{"formula": "BN", "sg": "F-43m", "lab value": "shear modulus 405 GPa (cubic (c-BN)), Young's modulus 850 GPa (cubic, polycrystal, bulk, 100 nm indent depth, nanoindentation)", "xc": "r²SCAN+rVV10", "modulus of elasticity in shear [GPa]": 405, "elastic modulus (E) [GPa]": 905}
{"formula": "orthorhombic BaFe2Se3", "sg": "Pmc21, orthorhombic", "xc": "r²SCAN", "modulus of elasticity in shear [GPa]": 17, "elastic modulus (E) [GPa]": 45}
{"formula": "monoclinic Re8OsPt", "sg": "P21/m, monoclinic", "xc": "r²SCAN", "modulus of elasticity in shear [GPa]": 207, "elastic modulus (E) [GPa]": 527}
{"formula": "WSeS", "sg": "P-3m1", "xc": "r²SCAN+D4", "modulus of elasticity in shear [GPa]": 30, "elastic modulus (E) [GPa]": 75}
{"formula": "monoclinic NbVO5", "sg": "P21/c, monoclinic", "xc": "r²SCAN+U", "modulus of elasticity in shear [GPa]": 38, "elastic modulus (E) [GPa]": 85}
{"formula": "Ag3PS4", "sg": "Pmn21", "xc": "r²SCAN+rVV10", "modulus of elasticity in shear [GPa]": 14, "elastic modulus (E) [GPa]": 40}
{"formula": "rhombohedral Sr6TeO6F6", "sg": "R-3, rhombohedral", "xc": "r²SCAN", "modulus of elasticity in shear [GPa]": 37.9, "elastic modulus (E) [GPa]": 99}
{"formula": "tetragonal LuScH2O2", "sg": "P-4m2, tetragonal", "xc": "r²SCAN", "modulus of elasticity in shear [GPa]": 85, "elastic modulus (E) [GPa]": 214}
{"formula": "LiCuPo", "sg": "F-43m", "xc": "r²SCAN", "modulus of elasticity in shear [GPa]": 28, "elastic modulus (E) [GPa]": 72}
{"formula": "trigonal Sr2RuC18H18Br6", "sg": "P-3, trigonal", "xc": "r²SCAN+rVV10", "modulus of elasticity in shear [GPa]": 30, "elastic modulus (E) [GPa]": 73}
{"formula": "orthorhombic Pr5OsTl2", "sg": "Pbam, orthorhombic", "xc": "r²SCAN", "modulus of elasticity in shear [GPa]": 20, "elastic modulus (E) [GPa]": 53}
{"formula": "orthorhombic Ca2Sn", "xc": "r²SCAN", "modulus of elasticity in shear [GPa]": 19, "elastic modulus (E) [GPa]": 49}
{"formula": "tetragonal TiGaAl2", "sg": "I4/mmm, tetragonal", "xc": "r²SCAN", "modulus of elasticity in shear [GPa]": 93, "elastic modulus (E) [GPa]": 219}
{"formula": "Sr4ZnSi7", "sg": "P3m1", "xc": "r²SCAN", "modulus of elasticity in shear [GPa]": 38, "elastic modulus (E) [GPa]": 93}
{"formula": "tetragonal Be2TeSe", "sg": "P-4m2, tetragonal", "xc": "r²SCAN+rVV10", "modulus of elasticity in shear [GPa]": 49, "elastic modulus (E) [GPa]": 119}
{"formula": "cubic Pr4InTe3", "sg": "Pm-3m, cubic", "xc": "r²SCAN+rVV10", "modulus of elasticity in shear [GPa]": 31, "elastic modulus (E) [GPa]": 80}
{"formula": "tetragonal KScSi", "sg": "P4/nmm, tetragonal", "xc": "r²SCAN", "modulus of elasticity in shear [GPa]": 17, "elastic modulus (E) [GPa]": 42}
{"formula": "tetragonal TiNb4O5", "sg": "P4/m, tetragonal", "xc": "r²SCAN+U", "modulus of elasticity in shear [GPa]": 150, "elastic modulus (E) [GPa]": 376}
{"formula": "CdZnO2", "sg": "P3m1", "xc": "r²SCAN", "modulus of elasticity in shear [GPa]": 18, "elastic modulus (E) [GPa]": 52}
{"formula": "orthorhombic Sc2Au3Sb3", "sg": "Imm2, orthorhombic", "xc": "r²SCAN", "modulus of elasticity in shear [GPa]": 33, "elastic modulus (E) [GPa]": 88}
{"formula": "orthorhombic Ti3Ir2PtBe6", "sg": "Immm, orthorhombic", "xc": "r²SCAN", "modulus of elasticity in shear [GPa]": 92, "elastic modulus (E) [GPa]": 238}
{"formula": "cinnabar-type HgTe", "lab value": "HgTe (F-43m): shear modulus 14.7 GPa, Young's modulus 39.4 GPa (290 K, Hill average from single-crystal stiffnesses)", "xc": "r²SCAN", "modulus of elasticity in shear [GPa]": 10, "elastic modulus (E) [GPa]": 23}
{"formula": "bixbyite-type Zr2ON2", "sg": "Ibca, orthorhombic", "xc": "r²SCAN", "modulus of elasticity in shear [GPa]": 100, "elastic modulus (E) [GPa]": 260}
{"formula": "orthorhombic La2NiO4", "sg": "Immm, orthorhombic", "xc": "r²SCAN+U", "modulus of elasticity in shear [GPa]": 63, "elastic modulus (E) [GPa]": 165}
{"formula": "cubic PdZnAs", "sg": "F-43m, cubic", "xc": "r²SCAN", "modulus of elasticity in shear [GPa]": 6, "elastic modulus (E) [GPa]": 17}
{"formula": "triclinic LiPtAsO5", "sg": "P-1, triclinic", "xc": "r²SCAN", "modulus of elasticity in shear [GPa]": 42, "elastic modulus (E) [GPa]": 107}
{"formula": "cubic Ti7N8", "sg": "Fm-3m, cubic", "xc": "r²SCAN", "modulus of elasticity in shear [GPa]": 201, "elastic modulus (E) [GPa]": 482}
{"formula": "orthorhombic CaAlBS4", "sg": "Ama2, orthorhombic", "xc": "r²SCAN", "modulus of elasticity in shear [GPa]": 30, "elastic modulus (E) [GPa]": 74}
{"formula": "orthorhombic OsO2", "sg": "Pbcn, orthorhombic", "xc": "r²SCAN", "modulus of elasticity in shear [GPa]": 98, "elastic modulus (E) [GPa]": 263}
{"formula": "hexagonal Nb2SnB", "sg": "P63/mmc, hexagonal", "xc": "GGA-PBEsol", "modulus of elasticity in shear [GPa]": 87, "elastic modulus (E) [GPa]": 223}
{"formula": "cubic Ti12Ir3Si", "sg": "Fm-3, cubic", "xc": "GGA-PBEsol", "modulus of elasticity in shear [GPa]": 40, "elastic modulus (E) [GPa]": 112}
{"formula": "γ-Fe2SiO4", "sg": "Fd-3m, cubic", "lab value": "shear modulus 73.6 GPa (ultrasonic interferometry); Fe2SiO4 (Pnma): Young's modulus 141 GPa (296 K, from the bulk modulus and Poisson's ratio measured by Chung)", "xc": "r²SCAN+U", "modulus of elasticity in shear [GPa]": 66, "elastic modulus (E) [GPa]": 178}